First-principles data

formula & space group & method & volume per atom [Å³/atom] & measured \\
\hline
Si3C5 & P-43m & MEAM (force field) & 8.5 & - \\
Ga3Al2P2As3 & R3m & PBE & 22.5 & - \\
Ti2ZrSnO8 & I-4 & WC & 10.8 & - \\
Cd3Ga2SnO8 & Cm & PBE & 13.4 & - \\
B3Sb2As & Imm2 & PET-OMat-S (machine-learned potential) & 16.8 & - \\
Sc4AlGa3O12 & R3 & PBEsol & 10.5 & - \\
Y2ZnSe4 spinel & - & PBE & 27.3 & - \\
iron (Fe) & Fm-3m & EAM (force field) & 11.9 & volume = 11.58 Å³/atom (diffraction) \\